First-principles data

With PBE+D3, we obtain for zinc-blende GaSb [F-43m] a cell volume per atom of 30 Å3/atom.

Calculations on orthorhombic HfZrTi2S8 [Pmm2] with MACE-MPA-0+D3(BJ) (machine-learned potential) yield a cell volume per atom of 21 Å3/atom.

Calculations on rhombohedral InGaAsSb [R3m] with PBE yield a cell volume per atom of 30 Å3/atom.

Calculations on InCuSn2 [P-6m2] with PBE yield a cell volume per atom of 24 Å3/atom.

Calculations on hexagonal W4GaAlC2 [P-6m2] with PBEsol yield a cell volume per atom of 13 Å3/atom.

Calculations on trigonal HfNb2N3 [P-3m1] with PET-OMAD-S (machine-learned potential) yield a cell volume per atom of 11 Å3/atom.

Calculations on tetragonal Co4Cr4Ge7 [I4/mmm] with PBE yield a cell volume per atom of 14 Å3/atom.

Calculations on B2 MgLa [Pm-3m] with r²SCAN+D3(BJ)-ATM yield a cell volume per atom of 31 Å3/atom. In the lab, it shows a volume of 31.29 Å³/atom (diffraction).

With rSCAN, we obtain for antiperovskite Ca3PbO [Pm-3m] a cell volume per atom of 23 Å3/atom. When Ca3PbO (Pm-3m) is measured, the volume is 22.77 Å³/atom (diffraction).

Calculations on monoclinic Pt2RuNiSi4 [Pm] (pressurized to 12 GPa) with PBE yield a cell volume per atom of 13 Å3/atom.

With PBE, we obtain for tetragonal InAlP2 [P-4m2] (+1.6% isotropic strain within the (001) plane) a cell volume per atom of 24 Å3/atom.

Calculations on D022 NbAl3 [I4/mmm] with r2SCAN yield a cell volume per atom of 16 Å3/atom.

Calculations on cubic La2ScRuO6 [Fm-3m] with PBEsol yield a cell volume per atom of 12 Å3/atom.

With rev-vdW-DF2, we obtain for monoclinic In4Ga4SSe7 [Pm] a cell volume per atom of 27 Å3/atom.

With PET-OMat-S (machine-learned potential), we obtain for rhombohedral K2WBr3I3 [R3m] a cell volume per atom of 39 Å3/atom.

With rVV10, we obtain for monoclinic WCr3O12 [Pm] (+3% isotropic strain within the (001) plane) a cell volume per atom of 12 Å3/atom.